DFT results

At the r²SCAN level, AgMg$_{3}$Rh (#15) shows a length of lattice vector a of 4.579 angstrom, a unit-cell edge length b of 16.39 angstrom and a c-axis lattice parameter of 4.584 angstrom.
At the r²SCAN level, the Si$_\text{P}$ defect (site 1 of 2) in AsGa$_{2}$P (#156) (site fraction 1/8) shows a length of lattice vector a of 3.917 angstrom, a c-axis lattice parameter of 12.98 angstrom, a mean dopant-site bond length (CN = 4) of 2.377 angstrom and a change in average atomic volume of 0.412 %.
According to r²SCAN, Mg$_{2}$Rh$_{3}$W (#123) has a length of lattice vector a of 2.939 angstrom and a c-axis lattice parameter of 10.17 angstrom.
At the r²SCAN level, the Si$_\text{Al}$ defect in Al$_{2}$Au$_{4}$CaSc (#166) (site fraction 1/8) shows a length of lattice vector a of 4.470 angstrom, a c-axis lattice parameter of 26.99 angstrom, a mean dopant-site bond length (CN = 6) of 2.739 angstrom and a change in average atomic volume of 1.129 %.
At the r²SCAN level, LaMg$_{8}$Sb$_{6}$ (#148) shows a length of lattice vector a of 8.084 angstrom, a c-axis lattice parameter of 21.91 angstrom, a density of 4.274 g/cm3, a mean nearest-neighbour distance of 2.890 angstrom and a shortest interatomic contact of 2.815 angstrom.
Experimentally, CdS (F-43m) has a = 5.82 Å (cubic, X-ray diffraction) and a density of 4.82 g/cm³ (cubic). At the HSE06 level, zinc blende cadmium sulphide shows a length of lattice vector a of 5.886 angstrom, a density of 4.706 g/cm3, a mean nearest-neighbour distance of 2.549 angstrom and an average distance d$_{avg}$ from Cd to the 4 nearest atoms of 2.549 angstrom.
At the r²SCAN level, the Ti$_\text{Al}$ defect in chalcopyrite silver aluminium sulfide (site fraction 1/8) shows a length of lattice vector a of 5.711 angstrom, a c-axis lattice parameter of 10.48 angstrom, a mean dopant-site bond length (CN = 4) of 2.355 angstrom and a change in average atomic volume of 0.918 %.
At the r²SCAN level, the Si$_\text{Al}$ defect (next to 6 Al, 3 Co, 2 Ni and 3 Ru) in Al$_{3}$CoNiRu (#156) (site fraction 1/18) shows a length of lattice vector a of 4.079 angstrom, a c-axis lattice parameter of 5.016 angstrom, a mean dopant-site bond length (CN = 14) of 2.653 angstrom and a change in average atomic volume of -0.432 %.
In experiments on B2CPu (R-3m), a = 6.509, c = 10.818 Å (ThB2C-type rhombohedral, single crystal, 295 K, hexagonal setting, single-crystal X-ray diffraction). At the PBEsol level, B$_{2}$CPu (#166) shows a length of lattice vector a of 6.528 angstrom and a c-axis lattice parameter of 10.61 angstrom.
According to r2SCAN+D3(BJ), Ga$_{2}$InSe$_{2}$Te (#1) has a length of lattice vector a of 3.939 angstrom, a unit-cell edge length b of 8.708 angstrom and a c-axis lattice parameter of 10.44 angstrom.
At the r²SCAN level, SrPt2In2 (P21/m) shows a length of lattice vector a of 4.876 angstrom, a unit-cell edge length b of 4.606 angstrom, a c-axis lattice parameter of 10.46 angstrom and a conventional unit-cell parameter β of 93.96 degrees.
According to r²SCAN, SiTaW (#62) has a length of lattice vector a of 6.761 angstrom, a unit-cell edge length b of 3.394 angstrom and a c-axis lattice parameter of 8.046 angstrom.
According to r²SCAN, the Si$_\text{P}$ defect (4-fold site) in AlCa$_{3}$Na$_{3}$P$_{4}$ (#186) (site fraction 1/16) has a length of lattice vector a of 9.167 angstrom, a c-axis lattice parameter of 7.065 angstrom, an avg. dopant–NN distance of 2.487 angstrom and a change in average atomic volume of 0.786 %.
At the r²SCAN level, the Cu$_\text{Zn}$ defect (site 2 of 3) in Mg$_{2}$Te$_{7}$Zn$_{5}$ (#44) (site fraction 1/10) shows a length of lattice vector a of 4.373 angstrom, a unit-cell edge length b of 30.81 angstrom, a c-axis lattice parameter of 6.179 angstrom, a mean dopant-site bond length (CN = 4) of 2.585 angstrom and a change in average atomic volume of -0.967 %.
At the r²SCAN level, the Mo$_\text{Si}$ defect in tantalum disilicide (#153) (site fraction 1/18) shows a length of lattice vector a of 4.780 angstrom, a c-axis lattice parameter of 6.648 angstrom, a mean dopant-site bond length (CN = 14) of 2.859 angstrom and a change in average atomic volume of 1.429 %.
According to r²SCAN, the Sn$_\text{Si}$ defect in AlBaCuSi$_{2}$ (#119) (site fraction 1/10) has a length of lattice vector a of 4.418 angstrom, a c-axis lattice parameter of 10.43 angstrom, a mean dopant-site bond length (CN = 5) of 2.774 angstrom and a change in average atomic volume of 2.656 %.